Sn2IrRhBa (#119), +2.4% biaxial strain in the (100) plane, other dimensions held / optB88-vdW / theoretical band gap 0.0 eV
rocksalt lanthanum antimonide (#225) / HSE06 / theoretical band gap 0.0 eV [measured: band gap = 0 eV (NaCl type, a metal, no gap)]
NiK2H4 (#139) / DD-PBE0 / theoretical band gap 4.7 eV
ordered CuZn0.5Cd0.5GaS3 (#1), +1.2% biaxial strain in the (001) plane / GW (G₀W₀@PBE) / theoretical band gap 1.0 eV
HfZrB4 (P6/mmm), -2% biaxial strain in the (10-10) plane / r2SCAN / theoretical band gap 0.0 eV
Ta5Rh (C2/m) / optPBE-vdW / theoretical band gap 0.0 eV
Ag2HfSO6 (Fm-3m) / GW (G₀W₀@HSE06) / theoretical band gap 3.9 eV
VSiGe (P3112) / PBEsol+DMFT / theoretical band gap 0.0 eV
MnCoPd2Ni2 (P2/m) / PBEsol / theoretical band gap 0.0 eV
Ga5Ni2Pt2Ru (#99) / vdW-DF-C09 / theoretical band gap 0.0 eV
Li12As2BiP (#44), -3.6% uniaxial strain along [010], other dimensions held / HSE06 / theoretical band gap 0.9 eV
Pd6Sc3Lu2Y (#71), +1% uniaxial strain along [001], other dimensions held / PBEsol / theoretical band gap 0.0 eV
IrSrO3 (#74) / PBEsol / theoretical band gap 0.0 eV [measured: IrSrO3 (Pnma): band gap = 0 eV (a metal, no gap)]
InScS2 (#194), +1% biaxial strain in the (10-10) plane / DD-r2SCANH+SOC / theoretical band gap 1.1 eV
ScAgTiSe4 (Imma), on the lattice of ScAgZrSe4 / PBE0 / theoretical band gap 1.3 eV
ordered In0.4Al0.6As0.8Sb0.2 (#44) / HSE06 / theoretical band gap 1.5 eV
Sr2BaO3 (#15) / PBEsol / theoretical band gap 2.6 eV
ZnLaMg2As3 (#194), on the lattice of Mg2LaZnP3 / v2-sregTM / theoretical band gap 0.4 eV
C4H4As8 (#14) / HSE06+D3(BJ) / theoretical band gap 0.9 eV
SnGe5SeTe5 (#8), -3% uniaxial strain along [001] / PBEsol (remark: doubtful: the gap is so narrow that the bands may be crossed or inverted) / theoretical band gap 0.0 eV
tin (#96) / HSE06 / theoretical band gap 0.5 eV [measured: Sn (α (gray tin), Fd-3m): band gap = 0.0 eV (zero-gap)]
Pb7STe6 (#166), at 8 GPa / MS0 / theoretical band gap 0.3 eV
ordered PbS0.5Te0.5 (#10) / HSE06 / theoretical band gap 0.5 eV
Au5Ag2 (#166) / OFR2 / theoretical band gap 0.0 eV
Al4Ir5Hf (#123), +1.5% uniaxial strain along [001] / HSE06 / theoretical band gap 0.0 eV
La2Cu2O5 (Pbam), -2.4% biaxial strain in the (001) plane / HSE06 / theoretical band gap 0.0 eV
In2CoNi2 (#156) / LDA / theoretical band gap 0.0 eV
magnesium silicide (#62), at 12 GPa / PBEsol / theoretical band gap 0.0 eV [measured: Mg2Si (cubic, Fm-3m) at ambient pressure: band gap = 0.77 eV]
Zn6SSe2Te3 (#6), -3% biaxial strain in the (001) plane / HSE06@PBE / theoretical band gap 1.8 eV
lutetium sulfide (#62), +2% uniaxial strain along [001], other dimensions held / PBEsol / theoretical band gap 0.5 eV [measured: unstrained Lu2S3 (R-3c): band gap = 3.44 eV (295 K, optical absorption edge)]
Pb4Au3Ba2As (#115) / HISS / theoretical band gap 0.0 eV
H4Hg2As2BrCl (#25) / HSE06+D3(BJ) / theoretical band gap 3.0 eV